According to DFT-r2SCAN, the (201̄) facet of La₃RuGe₃ [C2/m, No. 12] has a surface formation energy of 0.63 J/m2.
At the DFT-r2SCAN level, a neutral Zn vacancy in RbZnBr3 [P21] (Zn-rich) shows a defect formation energy of 3.77 eV.
At the r2SCAN+rVV10 level, Cd₄Se₃S [Pmm2, No. 25] shows a total magnetic moment per atom of 0.00 μB/atom.
At the r2SCAN+rVV10 level, a neutral Te-site vacancy in CsPr₂Ag₃Te₅ [Cmcm, No. 63] (Te-rich) shows a defect formation energy of 2.59 eV.
At the r2SCAN+rVV10 level, CdZn₄Se₅ [I4̄, No. 82] shows a theoretical density of 5.43 g cm⁻³, a decomposition energy ΔEd (compound minus competing phases) of 5 meV/atom and an E_coh of 2.96 eV atom⁻¹.
At the DFT-r2SCAN level, the (10-11) surface of HfWSi [P-62m] shows a surface formation energy of 2.59 J/m2.
At the r2SCAN+rVV10 level, SnSbSe2Cl [C2/m] shows an average volume per atom of 28.8 Å³ per atom.
At the DFT-r2SCAN level, the (114) facet of Ce₄Pd₃Sb₈ [P4̄m2, No. 115] shows a surface formation energy of 0.85 J/m2.
At the DFT-r2SCAN level, CaSnO₃ [C2/m, No. 12] shows an average volume per atom of 15.1 Å³ per atom. Experimentally, CaSnO3 (Pm-3m) has a volume of 10.97 Å³/atom (diffraction).
At the DFT-r2SCAN level, Y2Te5O13 [P-1] shows a formation energy from the elements of -1.86 eV atom⁻¹.
At the DFT-r2SCAN level, Mn₄GeP [Pnma, No. 62] shows a formation energy from the elements of -0.38 eV atom⁻¹.
According to an estimate of Ce³⁺'s light (r2SCAN+U ΔSCF and a learned potential's force constants, scaled to measurement), Sr₃Lu₄O₉ [R3, No. 146] (site: Sr1) has an estimated photon energy of 5d → 4f emission from trivalent cerium of 2.11 eV.
At the band alignment (HSE06, as a correction to r2SCAN) level, the (111) facet of HfTiO₄ [P2₁2₁2, No. 18] (remark: about 0.6 eV less on a face of like energy) shows an electron barrier height Φe from cubic SiC calculated with HSE06 of 0.26 eV and a lower of the HSE06 electron and hole injection barriers from cubic SiC at the lowest-energy surface of 0.26 eV.
At the the study of adsorption in BEEF-vdW (on RPBE's structures) level, the (101̄1) facet of hexagonal HfB₂ shows a σ_BEEF-vdW(ΔE_ads(H)) of 0.07 eV.
At the DFT-HSE06 level, Ag₂Cr₂O₇ [P1̄, No. 2] shows a calculated Eg (direct) of 2.50 eV.
At the r2SCAN with independent particles and HSE06's gap level, Ag₂ZnSiTe₄ [I4̄, No. 82] (gap: HSE06, wavelength: 589, thickness: 500) shows a variation of the optical absorption onset with polarisation of 0.17 eV, an α at λ = 589 nm of 5.05 per μm, a maximum theoretical power conversion efficiency (PCE) of a solar absorber layer 500 nm thick of 26.8 % and an electronic contribution to the relative permittivity at the independent-particle level of 8.66.
At the DFT-r2SCAN level, the (211) surface of Zr4Pt2C [Fd-3m] shows a surface formation energy of 2.08 J/m2.
According to an optimally tuned hybrid (PBE-based, with a spin-orbit correction), corundum-type In2O3 [R-3c] has a calculated energy difference ΔEg between the smallest direct and fundamental band gaps using the optimally tuned (OT) hybrid of 0.00 eV.
At the r2SCAN+rVV10 level, Al5Sb3Te3 [Pmm2] shows an average volume per atom of 30.6 Å³ per atom.
According to DFT-r2SCAN, Co₁₆PtSi₁₅ [Fm3̄m, No. 225] has a maximum local magnetic moment of 0.90 Bohr magnetons, a μ0M of 0.44 T and an abs(P(EF)) of 26 %.
According to DFT-r2SCAN, antiperovskite Na₃OBr has an average volume per atom of 18.6 Å³ per atom.
At the r2SCAN+rVV10 level, MgAl₂Po₄ [P3̄m1, No. 164] shows a theoretical density of 6.42 g cm⁻³, a decomposition energy ΔEd (compound minus competing phases) of 45 meV/atom and an E_coh of 3.10 eV atom⁻¹.
According to DFT-r2SCAN, L12 LuPt₃ [Pm3̄m, No. 221] has a shear modulus μ of 87 GPa and a tensile modulus of 227 GPa.
At the DFT-r2SCAN level, Dy₃Cu₄Sn₄ [Immm, No. 71] (remark: 4f moments left out) shows a total magnetic moment per atom of 0.00 μB/atom.